B4O5S (P21/m); r²SCAN+rVV10; calculated electronic band gap 4.4 eV
Co2Rb2O5 (#12); r²SCAN+rVV10; calculated electronic band gap 0.3 eV
Pd4NaP2 (#129); HSE06; calculated electronic band gap 0.0 eV
delafossite silver aluminium oxide (#166), start: r²SCAN; GW (G0W0@r²SCAN); calculated electronic band gap 3.0 eV; vs measured: band gap 3.2 eV (3-layer polytype, powder, diffuse reflectance)
TiSnO3 (R-3); HSE06; calculated electronic band gap 2.5 eV; vs measured: band gap 1.82 eV (powder, diffuse reflectance)
Rh2La2Cl (#187); r²SCAN+rVV10; calculated electronic band gap 0.0 eV
HgTl2F4 (#123); HSE06; calculated electronic band gap 2.7 eV
K2NiF4-type CoSr2O4; r²SCAN+U; calculated electronic band gap 0.0 eV
Ta2ThO7 (#12); HSE06; calculated electronic band gap 4.3 eV
Co2Cs3O5 (#40); r²SCAN+rVV10; calculated electronic band gap 0.7 eV
Rb2C3O7 (#4); r2SCAN; calculated electronic band gap 3.2 eV
Pd2PbO4 (#88); PBE; calculated electronic band gap 0.0 eV
YRb3F6 (#87); r2SCAN; calculated electronic band gap 6.8 eV
KVMoF6 (F-43m); HSE06; calculated electronic band gap 3.7 eV
strontium selenogallate (#9); HSE06; calculated electronic band gap 3.1 eV
ThOCl2 (#194); HSE06; calculated electronic band gap 5.0 eV
rubidium hexafluorophosphate (#148); r²SCAN0; calculated electronic band gap 11.6 eV
ZrAg2Cs2Te4 (#21); HSE06 with spin-orbit coupling; calculated electronic band gap 1.9 eV
calcium hexafluoroplumbate(IV) (#63); HSE06; calculated electronic band gap 5.9 eV
MgK2As2 (#113); HSEsol; calculated electronic band gap 1.6 eV
SnNa2Se2S (#9); r²SCAN+rVV10; calculated electronic band gap 1.7 eV
Au4Sc (#87); PBE; calculated electronic band gap 0.0 eV
Na3VO2F4 (Pc); HSE06; calculated electronic band gap 4.7 eV
disodium sulfate-V; DD-r²SCANH; calculated electronic band gap 10.2 eV
dipotassium magnesium dicarbonate (#166); HSE06; calculated electronic band gap 6.2 eV
GaSi2As (#122); HSE06; calculated electronic band gap 1.1 eV
Cs2SiP2 (#72); HSE06; calculated electronic band gap 2.0 eV
Na2FeO3 (Fddd); r²SCAN+U; calculated electronic band gap 1.3 eV
CuBa2SbTe (#194); HSE06; calculated electronic band gap 0.8 eV
ordered K2.5Na0.5P (#156); GW (G0W0@r²SCAN); calculated electronic band gap 1.1 eV
CaGeF6 (#163); DD-r²SCANH with spin-orbit coupling; calculated electronic band gap 13.2 eV
pyrite-type palladium diarsenide; HSE06; calculated electronic band gap 0.0 eV